Simulation summary

PBEsol run on LiNbO3 (C2/m) finished: average volume per atom = 11.9 A^3/atom [experiment: LiNbO3 (R3c): volume = 10.62 Å³/atom (300 K, diffraction)]
PBEsol run on CaCu5-type Co5La (P6/mmm), 9 GPa finished: average volume per atom = 13.0 A^3/atom [experiment: Co5La (P6/mmm) at ambient pressure: volume = 14.96 Å³/atom (diffraction)]